DFT results

CrW₃C₂N₂ (space group Fmm2), +2.4% biaxial strain in the (001) plane; DFT-PBEsol; lattice constant a: 5.675 Å; b lattice parameter: 5.802 Å; unit-cell edge length c: 9.727 Å; ρ: 13.59 g/cm³; mean nearest-neighbour (NN) spacing: 2.157 Å; shortest bond length from N to its first coordination sphere: 2.157 Å
CoNiGeSi (space group P2₁), +1.5% biaxial strain in the (010) plane; DFT-PBEsol; lattice constant a: 4.580 Å; b lattice parameter: 4.471 Å; unit-cell edge length c: 4.592 Å; ρ: 7.712 g/cm³; mean nearest-neighbour (NN) spacing: 2.337 Å; shortest bond length from Si to its first coordination sphere: 2.307 Å
Pb₃ZrTi₂O₉ (space group Pm), +1.2% biaxial strain in the (001) plane; DFT-PBEsol; lattice constant a: 5.855 Å; b lattice parameter: 4.015 Å; unit-cell edge length c: 8.862 Å; ρ: 7.891 g/cm³; mean nearest-neighbour (NN) spacing: 2.021 Å; shortest bond length from O to its first coordination sphere: 1.758 Å
ScGaAl₂N₄ (space group P4̄2m), +0.8% biaxial strain in the (001) plane; DFT-PBEsol; lattice constant a: 4.547 Å; unit-cell edge length c: 4.517 Å; ρ: 3.994 g/cm³; mean nearest-neighbour (NN) spacing: 1.942 Å; shortest bond length from N to its first coordination sphere: 1.917 Å; longest N–neighbour distance in the first coordination sphere: 2.055 Å
Hf₂ZrNbN₄ (space group P2/m), -2.4% biaxial strain in the (001) plane; DFT-PBE; lattice constant a: 5.397 Å; b lattice parameter: 3.115 Å; unit-cell edge length c: 5.657 Å; ρ: 11.00 g/cm³; mean nearest-neighbour (NN) spacing: 2.225 Å; shortest bond length from Hf to its first coordination sphere: 2.207 Å
AsPSe3 (space group C2/m); PBE+D3(BJ); lattice constant a: 13.22 Å; b lattice parameter: 3.656 Å; unit-cell edge length c: 9.028 Å; ρ: 5.234 g/cm³; mean nearest-neighbour (NN) spacing: 2.467 Å; conventional unit-cell parameter β: 94.67 deg
Pb₂HfTiO₆ (space group P4/mmm); DFT-r2SCAN; lattice constant a: 4.055 Å; unit-cell edge length c: 8.022 Å; ρ: 9.274 g/cm³; mean nearest-neighbour (NN) spacing: 2.144 Å
Li4TiNi3O8 (space group C2/m); PBE+U; lattice constant a: 10.18 Å; b lattice parameter: 5.827 Å; unit-cell edge length c: 5.867 Å; conventional unit-cell parameter β: 124.7 deg
ZrTi3O8 (space group C222), -3% uniaxial strain along [001]; DFT-PBEsol; lattice constant a: 5.476 Å; b lattice parameter: 10.03 Å; unit-cell edge length c: 5.252 Å; ρ: 4.180 g/cm³; mean nearest-neighbour (NN) spacing: 1.929 Å; shortest bond length from Zr to its first coordination sphere: 2.033 Å
AgCu₃Ni₂Sn₂ (space group R3m), at 10 GPa; DFT-PBE; lattice constant a: 4.272 Å; unit-cell edge length c: 20.99 Å; ρ: 9.810 g/cm³; mean nearest-neighbour (NN) spacing: 2.556 Å; shortest bond length from Sn to its first coordination sphere: 2.551 Å; longest Sn–neighbour distance in the first coordination sphere: 3.147 Å
monoclinic dicopper tin trisulfide, +2% biaxial strain in the (001) plane; DFT-PBEsol; lattice constant a: 6.737 Å; b lattice parameter: 11.66 Å; unit-cell edge length c: 6.556 Å; ρ: 4.704 g/cm³; mean nearest-neighbour (NN) spacing: 2.318 Å; shortest bond length from Cu to its first coordination sphere: 2.288 Å [experimental value: Cu2SnS3 (Cc): a = 6.653, b = 11.537, c = 6.665 Å (single crystal, single-crystal X-ray diffraction, on the paper's own axes); unstrained Cu2SnS3 (monoclinic, Cc): density 4.708 g/cm³ (X-ray density)]
Ga₃AlN₂As₂ (space group Cmm2), +0.5% biaxial strain in the (001) plane; DFT-PBEsol; lattice constant a: 7.149 Å; b lattice parameter: 7.225 Å; unit-cell edge length c: 5.043 Å; ρ: 5.279 g/cm³; mean nearest-neighbour (NN) spacing: 2.104 Å; shortest bond length from Ga to its first coordination sphere: 2.071 Å
Sn₇Si₅ (space group P3m1), +2.4% uniaxial strain along [11-20]; DFT-PBEsol; lattice constant a: 4.238 Å; unit-cell edge length c: 21.39 Å; ρ: 4.765 g/cm³; mean nearest-neighbour (NN) spacing: 2.590 Å; shortest bond length from Sn to its first coordination sphere: 2.601 Å; longest Sn–neighbour distance in the first coordination sphere: 2.789 Å
Li₂SnWO₆ (space group P4/m), at 5 GPa; DFT-PBEsol; lattice constant a: 5.310 Å; unit-cell edge length c: 3.862 Å; ρ: 6.288 g/cm³; mean nearest-neighbour (NN) spacing: 1.985 Å; shortest bond length from W to its first coordination sphere: 1.884 Å; longest W–neighbour distance in the first coordination sphere: 1.931 Å
CrFeB₈ (space group P2/m), -3% uniaxial strain along [100]; DFT-PBEsol; lattice constant a: 4.438 Å; b lattice parameter: 2.946 Å; unit-cell edge length c: 5.358 Å; ρ: 4.606 g/cm³; mean nearest-neighbour (NN) spacing: 1.770 Å; shortest bond length from Cr to its first coordination sphere: 2.009 Å
Ca₅ZnO₆ (space group P6̄m2); DFT-r2SCAN; lattice constant a: 3.949 Å; unit-cell edge length c: 13.99 Å; ρ: 3.179 g/cm³; mean nearest-neighbour (NN) spacing: 2.222 Å; shortest bond length from Zn to its first coordination sphere: 2.140 Å; longest Zn–neighbour distance in the first coordination sphere: 2.280 Å
CdZnSSe (space group Pmm2), -0.8% biaxial strain in the (001) plane; DFT-PBE; lattice constant a: 4.042 Å; b lattice parameter: 4.091 Å; unit-cell edge length c: 5.943 Å; ρ: 4.881 g/cm³; mean nearest-neighbour (NN) spacing: 2.457 Å; shortest bond length from S to its first coordination sphere: 2.392 Å
WCrO₄ (space group Cmmm), +0.5% uniaxial strain along [001]; DFT-PBE; lattice constant a: 6.559 Å; b lattice parameter: 6.790 Å; unit-cell edge length c: 2.894 Å; ρ: 7.724 g/cm³; mean nearest-neighbour (NN) spacing: 1.958 Å; shortest bond length from O to its first coordination sphere: 1.929 Å
Co₄GeSi₃ (space group R3); DFT-PBEsol; lattice constant a: 6.271 Å; unit-cell edge length c: 7.732 Å; ρ: 7.428 g/cm³; mean nearest-neighbour (NN) spacing: 2.320 Å; shortest bond length from Co to its first coordination sphere: 2.309 Å; longest Co–neighbour distance in the first coordination sphere: 2.766 Å
InGa₂Al₃P₆ (space group Cm), -1.6% uniaxial strain along [001]; DFT-PBEsol; lattice constant a: 12.98 Å; b lattice parameter: 3.926 Å; unit-cell edge length c: 10.88 Å; ρ: 3.437 g/cm³; mean nearest-neighbour (NN) spacing: 2.367 Å; shortest bond length from P to its first coordination sphere: 2.339 Å
spinel cadmium thiochromite (space group Fd3̄m), no spin; DFT-PBEsol; lattice constant a: 9.933 Å; ρ: 4.671 g/cm³; mean nearest-neighbour (NN) spacing: 2.347 Å [experimental value: CdCr2S4 (spinel, Fd-3m): density 4.23 g/cm³; CdCr2S4 (spinel, Fd-3m): a = 10.21 Å]
carborundum (SiC) (space group P6₃mc); DFT-r2SCAN; lattice constant a: 3.078 Å; unit-cell edge length c: 40.28 Å; ρ: 3.225 g/cm³; mean nearest-neighbour (NN) spacing: 1.884 Å; closest interatomic contact involving silicon: 1.883 Å [experimental value: SiC (α (2H), P63mc): density 3.18 g/cm³ (single crystal, whiskers)]
Mg₄Zn₃O₇ (space group R3̄m); DFT-PBE; lattice constant a: 3.032 Å; unit-cell edge length c: 52.00 Å; ρ: 4.879 g/cm³; mean nearest-neighbour (NN) spacing: 2.138 Å
GeHf₅N₈ (space group I4̄), -1% biaxial strain in the (001) plane; DFT-PBE; lattice constant a: 7.415 Å; unit-cell edge length c: 6.681 Å; ρ: 9.738 g/cm³; mean nearest-neighbour (NN) spacing: 1.989 Å; shortest bond length from N to its first coordination sphere: 1.913 Å; longest N–neighbour distance in the first coordination sphere: 2.229 Å
Hf₂ZrTiO₈ (space group Pm); DFT-PBEsol; lattice constant a: 5.696 Å; b lattice parameter: 3.392 Å; unit-cell edge length c: 7.282 Å; ρ: 7.828 g/cm³; mean nearest-neighbour (NN) spacing: 2.020 Å; conventional unit-cell parameter β: 109.8 deg
CdZnO₂ (space group P3m1); DFT-r2SCAN; lattice constant a: 3.396 Å; unit-cell edge length c: 11.27 Å; ρ: 6.192 g/cm³; mean nearest-neighbour (NN) spacing: 2.043 Å; shortest bond length from Zn to its first coordination sphere: 1.944 Å; longest Zn–neighbour distance in the first coordination sphere: 2.040 Å
CuZnCl4 (space group P-4m2), -2.25% biaxial strain in the (001) plane; PBE+D3(BJ); lattice constant a: 3.558 Å; unit-cell edge length c: 10.89 Å; ρ: 3.261 g/cm³; mean nearest-neighbour (NN) spacing: 2.259 Å; shortest bond length from Cu to its first coordination sphere: 2.241 Å; longest Cu–neighbour distance in the first coordination sphere: 2.241 Å
IrNi₇Si₈ (space group Cm), +3% biaxial strain in the (001) plane; DFT-PBEsol; lattice constant a: 10.67 Å; b lattice parameter: 6.853 Å; unit-cell edge length c: 5.473 Å; ρ: 6.871 g/cm³; mean nearest-neighbour (NN) spacing: 2.302 Å; shortest bond length from Ir to its first coordination sphere: 2.362 Å
Sc₃Mn₂Pd₄Pb₆ (space group Immm); DFT-PBE; lattice constant a: 4.538 Å; b lattice parameter: 11.18 Å; unit-cell edge length c: 13.10 Å
Mg₅Zn₃O₈ (space group R3m); DFT-PBEsol; lattice constant a: 2.997 Å; unit-cell edge length c: 58.55 Å; ρ: 4.875 g/cm³; mean nearest-neighbour (NN) spacing: 2.111 Å
Pr₂CrIr₅C₂ (space group P4/mbm); DFT-PBE; lattice constant a: 9.581 Å; unit-cell edge length c: 3.336 Å
Ag₂CoCrF₇ (space group Imma); PBE+U; lattice constant a: 7.542 Å; b lattice parameter: 10.50 Å; unit-cell edge length c: 7.771 Å [experimental value: a = 7.349, b = 10.376, c = 7.683 Å (powder, on the paper's own axes)]